Ca$_{2}$Pd$_{6}$Sb$_{3}$ in P$\bar{6}$2m was studied in PET-OMat-S (machine-learned potential), where its average volume per atom equals 21 Å^3/atom. GeC$_{3}$ in P$\bar{4}$m2 was studied in r2SCAN meta-GGA, where its average volume per atom equals 9 Å^3/atom. Pb₃SnTeSSe₂ in C2/m was studied in r2SCAN meta-GGA, where its average volume per atom equals 30 Å^3/atom. Within DFT (PBEsol), GaAl$_{3}$As$_{2}$PBi in Cm is found to have an average volume per atom of 24 Å^3/atom. Within DFT (PBEsol), Zr$_{6}$RuSe$_{2}$ in P$\bar{6}$2m is found to have an average volume per atom of 19 Å^3/atom. Within DFT (PBEsol), Eu$_{2}$Zn$_{4}$SiGe$_{3}$ in Amm2 is found to have an average volume per atom of 18 Å^3/atom. TiCoCu2 in Fmmm was studied in HSE06 hybrid DFT, where its average volume per atom equals 12 Å^3/atom. Within r2SCAN meta-GGA, Ru$_{4}$Pt in P6$_{3}$/mmc is found to have an average volume per atom of 14 Å^3/atom. HfZr$_{4}$C$_{4}$N in I4/mmm was studied in MACE-MPA-0 (machine-learned potential), where its average volume per atom equals 13 Å^3/atom. Within MACE-MPA-0 (machine-learned potential), SrAg2Bi2 in P4/nmm is found to have an average volume per atom of 29 Å^3/atom. Within r2SCAN-L, Rh$_{2}$Ni$_{2}$AsP in P4mm is found to have an average volume per atom of 13 Å^3/atom. MnNiCd$_{6}$ in P4/mmm was studied in PET-OMat-S (machine-learned potential), where its average volume per atom equals 18 Å^3/atom. Within r2SCAN meta-GGA, Mg$_{3}$PtPd$_{2}$Ga$_{3}$ in P$\bar{6}$2m is found to have an average volume per atom of 17 Å^3/atom. Within SevenNet-l3i5 (machine-learned potential), NpS (neptunium monosulfide) in Fm$\bar{3}$m is found to have an average volume per atom of 21 Å^3/atom. Within r2SCAN+rVV10, Sr$_{2}$In$_{2}$O$_{5}$ in C2/m is found to have an average volume per atom of 15 Å^3/atom. In the lab, Sr2In2O5 (Ima2) shows a volume of 15.46 Å³/atom (diffraction). Within r2SCAN meta-GGA, Nb2VAu2 in I4/mmm is found to have an average volume per atom of 17 Å^3/atom.